{"formula": "TlIn(SeO4)2", "sg": "No. 150", "xc": "r²SCAN", "calculated lowest direct bandgap [eV]": 3.74}
{"formula": "ZrRu2S4", "sg": "No. 227", "xc": "PBE", "calculated lowest direct bandgap [eV]": 0.43}
{"formula": "Rb2NiPdF6", "sg": "No. 123", "xc": "r²SCAN+U", "calculated lowest direct bandgap [eV]": 1.88}
{"formula": "β-tridymite SiO2", "xc": "HSE06", "calculated lowest direct bandgap [eV]": 7.16, "density [g cm⁻³]": 1.97, "energy above the convex hull of competing phases [meV per atom]": 11, "experiment": "density 2.2 g/cm³ (high tridymite, given as specific gravity); SiO2 (P42/mnm): optical gap 8.75 eV (single crystal, 290 K, optical absorption threshold)"}
{"formula": "KAgTe", "sg": "No. 187", "xc": "HSEsol", "calculated lowest direct bandgap [eV]": 1.29, "density [g cm⁻³]": 4.81, "energy above the convex hull of competing phases [meV per atom]": 16}
{"formula": "Al3RhO6", "sg": "No. 148", "xc": "HSE06", "calculated lowest direct bandgap [eV]": 4.48}
{"formula": "KO2H3", "sg": "No. 14", "xc": "HSE06+D3", "calculated lowest direct bandgap [eV]": 6.43, "density [g cm⁻³]": 2.03}
{"formula": "AgBr2", "sg": "No. 82", "xc": "HSEsol", "calculated lowest direct bandgap [eV]": 1.10, "density [g cm⁻³]": 4.59, "energy above the convex hull of competing phases [meV per atom]": 101}
{"formula": "Ba2CuPdO4", "sg": "No. 12", "xc": "r²SCAN", "calculated lowest direct bandgap [eV]": 0.86}
{"formula": "Rb2In3Br9", "sg": "No. 164", "xc": "HSE06", "calculated lowest direct bandgap [eV]": 2.02}
{"formula": "NaAuCl2", "sg": "No. 12", "xc": "HSE06+D3", "calculated lowest direct bandgap [eV]": 4.88, "density [g cm⁻³]": 4.87}
{"formula": "SrBeP4O12", "sg": "C2", "xc": "HSE06", "calculated lowest direct bandgap [eV]": 6.54, "density [g cm⁻³]": 2.32}